Computed values

MoMn2Al in Fm-3m, (001) in-plane biaxial strain of -4.5% | vdW-DF2 | electronic density of states near the Fermi level (within about 0.2 eV) 0.870 states/eV per atom | average vF 2.154 10⁵ m/s | DOS spin polarization near EF -66.92 % | largest local magnetic moment (spin contribution) 0.609 μB | elastic strain energy 54.05 meV/atom | half-trace of the in-plane stress tensor (compression negative) -14.23 GPa
Mg2NiZn in Fm-3m | vdW-DF-C09 | average volume per atom 15 Å3/atom
Ta8Si3Ge in P422 | MACE-MPA-0 (machine-learned potential) | Hill-averaged shear modulus GH 100.3 GPa | Hill-averaged Young's modulus 264.4 GPa | second-order elastic constant C11 384.6 GPa | second-order elastic constant C12 196.3 GPa | second-order elastic constant C13 182.9 GPa | second-order elastic constant C33 305.3 GPa
t-HfO2, (100) in-plane biaxial strain of -1.2% | GGA-PBEsol | average volume per atom 11 Å3/atom; vs experimental value: unstrained HfO2 (P21/c): volume 11.53 Å³/atom (diffraction)
Rb4Au4Se2TeS in Imm2, external pressure of 6 GPa | r²SCAN | largest Te–ligand distance in the first coordination shell 2.566 Å | volume change -20.28 %
CsNdO2 in R-3m | r²SCAN | lowest optical-branch frequency at the BZ center (negative for an imaginary mode) 46.30 1/cm
Mg3ZnSe4 in R-3m | BEEF-vdW | E_form -1.0 eV per atom
TlPbTeBr in R3m | r²SCAN (remark: doubtful) | electron band mass 0.23 m_0
CuIn4AlTe8 in P-42m | HSE | average volume per atom 34 Å3/atom
V2S5 in P2_1/m | rVV10 | lowest optical-branch frequency at the BZ center (negative for an imaginary mode) 63.52 1/cm
VIn3O4Cl4 in Fmm2 | r2SCAN+D3(BJ) (remark: doubtful) | electron band mass 5.60 m_0
NbAu4 in I4/m, -1.6% uniaxial strain parallel to [001] | r²SCAN (remark: without LO-TO splitting) | top zone-centre optical mode 158 1/cm